First-principles data

HSE06@PBE predicts that hexagonal GeSb4Te7 (space group P-3m1) (-2.4% biaxial strain in the (0001) plane, other dimensions held) (remark: doubtful: the step to a band edge, which was taken from another method's bands, may not hold here) has a theoretical min. direct gap of 0.265 eV.
PBE predicts that Mg2Zn3O5 (space group R3m) has an E_form of -1.95 eV per atom.
Experiment gives NiSi (Pnma) at ambient pressure a volume of 12.10 Å³/atom (diffraction). PBEsol gives MnP-type nickel monosilicide (P = 15 GPa) a V/N of 11.0 Å^3/atom.
AM05 gives L12-ordered AgCu3 (under biaxial strain of -2% in the (001) plane) (remark: doubtful) a Fermi-surface average of v_F of 8.556 10⁵ m/s.